Calculated properties

compound; symmetry; case; functional; remark; result; experiment
rhodium copper fluoride RhCuF8; Imm2; (100) facet, t_film = 6.2 Å; r²SCAN+rVV10; -; electron affinity χ 8.88 eV; -
AlBN2; P3m1; (11-20) surface, 8.6 Å film; PBEsol; -; surface energy σ 1.11 J/m^2; -
In2PSb; R3m; (11-20) facet, t_film = 8.8 Å; PBE; -; electron affinity χ 3.89 eV; -
Si2CGe; P3m1; neutral Ge vacancy (V_{Ge}), 36-atom simulation cell, with respect to the elemental phases; PET-MAD-S 1.6 (machine-learned potential); -; E_f -0.46 eV; -
InGaSSe; R3m; two-dimensional (2D) nanosheet, 3L; PBE0; doubtful; ionization potential 5.59 eV; -
Pb2LaNbS2O4; Pmm2; -; PBEsol; -; heat of formation -1.63 eV atom⁻¹; -
bcc Cr; -; (001) facet, t_film = 9.9 Å; MEAM (force field); -; surface energy σ 2.36 J/m^2; Cr (bcc, Im-3m): mean surface energy 2.2 J/m²
Bi4Sn3GeO14; R-3m; -; SevenNet-l3i5+D3(BJ) (machine-learned potential); -; heat of formation -1.57 eV atom⁻¹; -
Cs2Zn2B2AsP3O16; P1; -; PBE; doubtful: it includes the strain energy of another functional's geometry; E_mix (ref. CsZnBP2O8 and CsZnBAs2O8, both P-1) 1.804 meV per atom; -
beta-ZrNCl; -; two-dimensional (2D) nanosheet, 2L; r²SCAN; -; calculated minimum direct band gap 2.464 eV; bulk ZrNCl (R-3m): smallest direct gap 3.4 eV (at an unstated temperature, by optical absorption)
indium gallium aluminum phosphide In2GaAl2P5; R3m; (11-20) facet, t_film = 6.0 Å; LAK; -; electron affinity χ 4.68 eV; -
platinum cobalt silicide PtCo2Si6; Immm; (001) facet, t_film = 11.5 Å; PBE; -; work function φ 4.86 eV; -
ZrSi2; -; (001) film, about 9 Å thick; HSE06; doubtful: this k-mesh is coarse for a metal; work function φ 4.32 eV; -
AgAl; P-6m2; (11-20) surface, 7.3 Å film; PBE; doubtful; N(E) within ~0.2 eV of E_F 0.295 states/eV per atom; -
Ru; -; (0001) facet, t_film = 12.9 Å; PBEsol+SOC; -; work function φ 5.14 eV; work function 5.4 eV ((0001) face)
cobalt nickel silicide Co3NiSi8; Pm-3m; Ni-site Ru (Ru_{Ni}), sublattice concentration 1/4; r²SCAN; -; N(E) within ~0.4 eV of E_F 0.303 states/eV per atom; -
fluorite CdF2; -; (110) facet, t_film = 7.5 Å; HSE06@PBE; -; calculated minimum direct band gap 5.373 eV; bulk CdF2 (Fm-3m): smallest direct gap 8.4 eV
KBi2 intermetallic; I41/amd; ε_biaxial = +3.6%, strain plane (001); WC; doubtful; N(E) within ~0.4 eV of E_F 0.516 states/eV per atom; -
scandium aluminum oxide ScAlO3; R3c; Al-site Ga (Ga_{Al}), sublattice concentration 1/8; PBEsol; -; substitutional energy 3.10 eV; -
rock-salt CdS; Fm-3m; -; r²SCAN; -; CBM effective mass 0.23 m0; CdS (phase not stated): electron mass 0.21 m_e (averaged effective mass)
nickel silicide NiSi2; -; film with its surfaces parallel to the (111) planes, roughly 12 Å in thickness, outermost Si sites occupied by Cu; PBEsol; -; "mean nearest-neighbour distance 2.253 Å; thickness excluding van der Waals radii 10.25 Å; substituent–host NN distance in the slab 2.306 Å"; -
BiSbSeTe2; R3m; -; PET-OMat-S+D3(BJ) (machine-learned potential); without LO-TO splitting; maximum zone-center phonon frequency (no LO-TO splitting) 169 cm^-1; -
wurtzite GaAs; P63mc; (11-20) facet, t_film = 8.0 Å; PBEsol; -; "mean nearest-neighbour distance 2.437 Å; z_max − z_min of the slab's atomic positions 6.465 Å; closest atom–atom distance 2.419 Å"; -
Mg5Cd intermetallic; C2/m; -; PET-OMAD-S (machine-learned potential); -; heat of formation -0.05 eV atom⁻¹; -